PBEsol predicts that MgCd4Te5 (I-4m2) (remark: without LO-TO splitting) has an ω_max(Γ) of 266 cm⁻¹. HSE06 predicts that LuN (F-43m) has a theoretical energy gap of 3.18 eV. In experiments on LuN (rock-salt, Fm-3m), the band gap is 1.55 eV. HSEsol gives Bi₂Sr₄O (I4/mmm) (using the Ca₄Bi₂O cell parameters) a theoretical energy gap of 1.00 eV. r2SCAN gives LiCaScF6 (P3) a theoretical energy gap of 7.08 eV. GW (G₀W₀@HSE06) gives Sr₃Li₃P₂Sb (P-62m) a theoretical energy gap of 2.18 eV. HSEsol predicts that VGe₂ (I4/mmm) (remark: without LO-TO splitting) has an ω_max(Γ) of 264 cm⁻¹. PBEsol gives Mg₂Rb₂H₄ClF (I4/mmm) a CBM effective mass of 0.37 m₀. TM gives WZr3C4 (Amm2) a density of states N(E) averaged over approximately EF ± 0.2 eV of 0.447 states/eV per atom. r2SCAN gives wurtzite GaP (P63mc) (-0.75% biaxial strain in the (10-10) plane) an elastic strain energy of 1.419 meV/atom and an average in-plane normal stress (+ tensile, − compressive) of -1.515 GPa. PBEsol gives InSn₃O (Pm-3m) (biaxial ε∥ = -1%, (001) plane) a density of states N(E) averaged over approximately EF ± 0.2 eV of 0.399 states/eV per atom, an elastic strain energy of 1.805 meV/atom and an average in-plane normal stress (+ tensile, − compressive) of -1.276 GPa. r2SCAN+D4 predicts that Al₅In₂P₃As₄ (R3m) (remark: doubtful: it includes the strain energy of another functional's geometry) has an E_form of -0.55 eV/atom. PET-OMAD-S (machine-learned potential) predicts that Cs2AgAs (Cmcm) has a bulk modulus B0 of 19 GPa. PBEsol predicts that SnZnCu₂SeS₃ (Cm) has a polycrystalline longitudinal sound velocity of 4.784 km s⁻¹, a polycrystalline shear wave velocity of 2.395 km s⁻¹ and an elastic Debye temperature θD of 293.8 K. r2SCAN predicts that anatase-type ZrO₂ (I4₁/amd) has a lattice constant a of 4.014 Å, a unit-cell parameter c of 10.70 Å, a crystal density of 4.750 g/cc, an average nearest-neighbor distance ⟨dNN⟩ of 2.073 Å and an average distance d_avg from Zr to the 6 nearest atoms of 2.100 Å. When ZrO2 (α, P21/c) is measured, the density is 5.68 g/cm³. HSE06 gives AlInBSb₃ (Pmn2₁) (remark: doubtful: it includes the strain energy of another functional's geometry) an E_form of 0.08 eV/atom. PBEsol gives ordered AlP₀.₆As₀.₂Sb₀.₂ (R3m) (remark: doubtful: differences from other cells or methods may come from unequal k-meshes, smearings or other settings) a minimum optical phonon frequency ω_min at the Γ point (imaginary modes negative) of 44.95 cm⁻¹. PBEsol predicts that MgCa₂Te₃ (P-3m1) has a minimum optical phonon frequency ω_min at the Γ point (imaginary modes negative) of 66.57 cm⁻¹, a mean high-frequency relative permittivity of 7.415, a long-wavelength refractive index n∞ averaged over polarisation directions of 2.723 and an optical anisotropy Δn (ne − no) of 0.005. PET-OMat-S (machine-learned potential) predicts that NbAgNi4 (F-43m) (remark: without LO-TO splitting) has an ω_max(Γ) of 390 cm⁻¹. r2SCAN+D3(BJ) gives AsFCl₂ (Cm) (at 3 gigapascals) a volume of 21.3 Å³/atom. GAM gives AlCuPt (Ama2) (remark: doubtful: it relaxed to a cell whose proportions differ from the given one's by over 8%) a volume of 14.0 Å³/atom. PBEsol gives zinc-blende ZnS a volume of 19.2 Å³/atom. Measurements on it find a volume of 19.84 Å³/atom (diffraction). PET-OMat-S+D3(BJ) (machine-learned potential) gives BCl3 (P63/m) a minimum optical phonon frequency ω_min at the Γ point (imaginary modes negative) of 39.14 cm⁻¹. HSE06 predicts that ordered Ga₀.₈Al₀.₂P (Imm2) has a theoretical direct band gap of 2.380 eV. r2SCAN+D3(BJ) predicts that BiGaSe (P2₁/m) has an E_form of -0.36 eV/atom.